| compound | space group | case | measured | functional | remark | result |
|---|---|---|---|---|---|---|
| InP (indium monophosphide) | - | temperature: 300 | thermal conductivity 0.68 W/(cm K) (300 K, n-type) | HSE06 hybrid DFT | - | lattice thermal conductivity along the most conductive direction at room temperature from the Boltzmann transport equation with HSE06 81.64 W/m-K; mean lattice contribution to the thermal conductivity at room temperature with all elements monoisotopic (Boltzmann equation, HSE06) 82.42 W/m-K; four-phonon scattering rate normalized to the total rate for heat-carrying phonons at room temperature (BTE at the HSE06 level) 30.9 %; Λ50 at room temperature (phonon BTE, HSE06) 830.0 nm; 300 K lattice thermal conductivity (LTC) along a from the Peierls–Boltzmann equation using HSE06 81.64 W/m-K; κph,b (300 K, HSE06 BTE) 81.64 W/m-K |
| manganese aluminum boride (Mn3Al2B2) | Cmmm | - | - | r2SCAN+DMFT at 600 K with a fixed double counting, paramagnetic, with an assumed rate for phonons | - | DMFT-calculated specific electrical resistance at 600 K 161 μΩ·cm |
| cadmium beryllium sulfide (CdBeS2) | I-42d | - | - | r2SCAN+rVV10 | - | enthalpy of formation -0.99 eV/atom |
| In8SiO14 | Pmc21 | - | - | HSE06 hybrid DFT | - | calculated band gap 2.57 eV |
| barium indium phosphide (BaIn2P2) | P2_1/m | - | - | HSE06 hybrid DFT | - | enthalpy of formation -0.70 eV/atom |
| barium cadmium germanide (BaCd4Ge2) | P4_2/mnm | (201) face | - | r2SCAN meta-GGA | - | surface energy per unit area 0.58 J/m² |
| Hg2TeO4 | C2/c | - | - | r2SCAN+rVV10 | - | magnetic moment 0.00 μ_B/atom |
| intermetallic Ca3Ni3Al | Cmcm | - | - | r2SCAN, for the best-conducting or the mean polarisation | above a zero of ε1 at 6.31 eV that is too damped to count | lowest plasmon energy for the most conductive or the average polarisation 11.96 eV |
| Sc4Mg3Co | P4/mmm | - | - | r2SCAN meta-GGA | - | hyperbolic bandwidth 0.00 eV; CIE 1976 a,b chroma 1; lightness L* 77; a* 1; b* 0.0; lowest principal plasma energy 2.06 eV |
| tin sulfide (Sn2S) | Cmcm | - | - | optB86b-vdW | - | calculated band gap 0.00 eV |
| zirconium tin oxide (ZrSnO4) | Cmmm | - | - | Boltzmann equation in r2SCAN | - | relative coherence contribution to the lattice thermal conductivity at room temperature (BTE, r2SCAN) 1.23 %; κL anisotropy (max/min) at room temperature from the r²SCAN phonon BTE 1.62; lattice thermal conductivity along the least conductive direction at room temperature (BTE, r2SCAN) 24.24 W/m-K; ⟨Γ/ω⟩ (phonon BTE, r2SCAN, 300 K) 1.27 %; orientationally averaged κ_lat at room temperature from r2SCAN 29.8 W/m-K |
| rhombohedral dibismuth tritelluride | - | - | volume 33.87 Å³/atom (diffraction) | r2SCAN+rVV10 | - | average volume per atom 35.1 Å³/atom |
| intermetallic Ir2Cu | P-3m1 | - | - | r2SCAN meta-GGA | - | modulus of elasticity in shear 146 GPa; Young modulus 375 GPa |
| intermetallic Ta6W5Os | Immm | - | - | r2SCAN+rVV10 | - | modulus of elasticity in shear 109 GPa; Young modulus 290 GPa |
| titanium vanadium oxide (Ti2VO4) | Fdd2 | - | - | r2SCAN+U | without scattering by spins | κL along a at room temperature (BTE, r2SCAN+U) 9.64 W/m-K; r2SCAN+U phonon thermal conductivity in the b direction at room temperature from the Boltzmann transport equation 8.40 W/m-K; κL along c at room temperature (r2SCAN+U, phonon BTE) 12.83 W/m-K; lattice thermal conductivity along the most conductive direction at room temperature (BTE, r2SCAN+U) 12.83 W/m-K; κl,avg (300 K, isotopically pure, BTE, r²SCAN+U) 10.35 W/m-K |
| calcium tin oxide (Ca2Sn3O8) | C2/m | - | - | r2SCAN with the gap of HSE06, with independent particles | - | imaginary refractive index k of the film at 248 nm 0.09; optical constant n of the film at a wavelength of 248 nm 2.12 |
| intermetallic ZrNbSn | I4/mmm | - | - | r2SCAN meta-GGA | - | incompressibility 131 GPa |
| silver zinc gallium sulfide (AgZnGaS3) | Cm | - | - | HSE06 with spin-orbit coupling where it matters, at 300 K | - | conduction-band DOS effective mass from HSE06 0.20 mₑ |
| Fe3Si (triiron silicide) | P4/mmm | - | Fe3Si (D0_3, Fm-3m): saturation moment per atom 1.15 μB (polycrystal, 300 K, MPMS magnetometry) | r2SCAN meta-GGA | - | magnetic moment 1.78 μ_B/atom |
| WF6 | Pnma | (021) surface | - | r2SCAN+rVV10 | - | surface energy per unit area 0.14 J/m² |
| hafnium vanadium oxide (HfVO4) | P2/c | - | - | r2SCAN meta-GGA | the magnetic order is undecided | largest atom-resolved magnetic moment 0.76 Bohr magnetons; saturation magnetisation μ_0M_s 0.00 T; magnetic energy difference ΔE = E_other − EFM (lowest-energy other order) -1 meV per magnetic atom |
| K2Sr2Si2O7 | P-31m | - | - | r2SCAN meta-GGA | - | magnetic moment 0.00 μ_B/atom |
| Fe2TiO5 | Cmcm | - | - | r2SCAN meta-GGA | - | largest atom-resolved magnetic moment 3.77 Bohr magnetons; saturation magnetisation μ_0M_s 0.00 T; magnetic energy difference ΔE = E_other − EFM (lowest-energy other order) -183 meV per magnetic atom |
| intermetallic HfTiNi6 | P6_3/mmc | - | - | r2SCAN meta-GGA | - | magnetic moment 0.00 μ_B/atom |